Q: What does WC give for the (111) surface of SrH2 (Fm-3m) (13.5 Å thick) (remark: doubtful: it includes the strain energy of another functional's geometry)?
A: The surface energy is 0.35 J/m2.

Q: What does PBE give for the (101) surface of NiIn2 (I4/mcm) (10.5 Å thick)?
A: The surface energy is 0.66 J/m2.

Q: What does LDA give for a sheet of CdCl2-type NiCl2 (R-3m) (2 layers)?
A: The electron affinity is 5.69 eV.

Q: What does PBEsol give for the (100) surface of monoclinic Ga2O3 (17.9 Å thick)?
A: The electron affinity is 4.86 eV.
Experiment gives it an electron affinity of 4 eV (single crystal, (100) face, photoemission spectroscopy).

Task: estimate the r2SCAN result for the (010) surface of HfZrSe4 (P2_1/m) (5.9 Å thick).
Answer: electron affinity 4.35 eV

Task: estimate the PBE+D3(BJ) result for a free-standing 2D crystal of WMo2S2Se4 (Cm) (2 layers thick).
Answer: mean distance to the nearest neighbour 2.471 Å, height between the outermost atoms 9.668 Å and mean spacing of the layers 6.282 Å

Q: What does r2SCAN give for the (110) surface of Mo (Im-3m) (15.7 Å film)?
A: The work function is 4.56 eV.
When it is measured, the work function is 4.95 eV ((110) face).

Q: What does PBE+U give for zircon-type HfSiO4?
A: The theoretical band gap is 5.34 eV.
Experimentally, HfSiO4 (amorphous) has a band gap of 6.0 eV.

Task: estimate the PET-OMat-S (machine-learned potential) result for a neutral In-on-Sc antisite in ScInYGaN4 (P2/m) (supercell size: 32 atoms, reference: pure elements).
Answer: defect formation energy 4.19 eV

Task: estimate the HSE06 result for HfSnGe2O8 (Cm).
Answer: theoretical band gap 3.81 eV

Q: What does PBEsol give for an As dopant on a Se site in Zn2SSe (P3m1) (doped with 16.7% arsenic and biaxially strained by +3% in the (0001) plane) (remark: doubtful)?
A: The net spin moment of the cell is 0.448 μB and the largest spin moment on one atom is 0.091 μB.

Q: What does PBEsol give for a slab cut parallel to the (11-20) plane of NiSe (ca. 10 Å thick, outermost selenium exchanged for sulfur)?
A: The work function is 5.22 eV.

Q: What does PBEsol give for the (11-20) surface of Cu4Al3 (R-3m) (4.0 Å thick)?
A: The work function is 4.47 eV.

Q: What does PBE give for Al4SbAs3 (P-43m)?
A: The mean electron mass is 0.13 m_e.

Q: What does r2SCAN0+D4 give for the (100) surface of K2Na3Cl5 (I4/mmm) (8.4 Å thick)?
A: The ionization energy is 7.57 eV.

Q: What does PBEsol give for the neutral Si vacancy in hexagonal Ta5Si3 (P6_3/mcm) (32 atoms/cell)?
A: The density of states within about 0.4 eV of the Fermi level is 0.631 states/eV per atom.

Q: What does PBEsol give for the (100) surface of ZrTiN (Pmn2_1) (7.8 Å thick)?
A: The density of states within about 0.2 eV of the Fermi level is 0.819 states/eV per atom.

Q: What does PBEsol give for FeCoSi4 (R-3m)?
A: The volume is 12.6 Å³/atom.

Q: What does PBE give for an Ag dopant on a Fe site in FeIn2S4 (I4_1/amd) (site fraction 1/4)?
A: The density of states within about 0.4 eV of the Fermi level is 0.281 states/eV per atom, the spin polarisation near the Fermi level is -83.16 %, the net spin moment of the cell is 13 μB and the largest spin moment on one atom is 3.372 μB.

Q: What does PBEsol give for B2NP (P3m1)?
A: The volume is 8.7 Å³/atom.

Q: What does PBEsol give for the (110) surface of Fe2CoNiB2 (Fmm2) (7.1 Å thick)?
A: The density of states within about 0.2 eV of the Fermi level is 0.825 states/eV per atom, the spin polarisation near the Fermi level is -40.83 % and the largest spin moment on one atom is 2.535 μB.

Task: estimate the PBE result for the neutral Ga vacancy in GaBBi2 (P3m1) (36 atoms/cell).
Answer: mean outward shift of the defect site's first shell of neighbours -0.347 Å and largest shift of a host atom 0.425 Å

Task: estimate the HSE06 result for the neutral Se vacancy in WVS3Se (P3m1) (24 atoms/cell).
Answer: net spin moment of the cell 4.124 μB and largest spin moment on one atom 1.045 μB

Q: What does PBEsol give for the (110) surface of Ru2Pt2NiAl5 (P4mm) (6.5 Å thick) (remark: doubtful: it includes the strain energy of another functional's geometry)?
A: The surface energy is 1.96 J/m2.